SnSe₂ (Fdd2, orthorhombic)
functional: DFT (PBEsol)
atomic volume: 33.7 A^3/atom
measured: SnSe2 (P-3m1): volume 25.64 Å³/atom (diffraction)

15R-ZnS (R3m)
functional: DFT (PBEsol)
atomic volume: 19.2 A^3/atom
measured: volume 19.85 Å³/atom (15-layer polytype, diffraction)

Sn5GeSi4C2 (Cm)
functional: hybrid DFT (HSE06)
atomic volume: 21.6 A^3/atom

GaAl₃N₃As (P3m1, trigonal), (0001) in-plane biaxial strain of -0.8%
functional: PET-OMAD-S (machine-learned potential)
atomic volume: 13.0 A^3/atom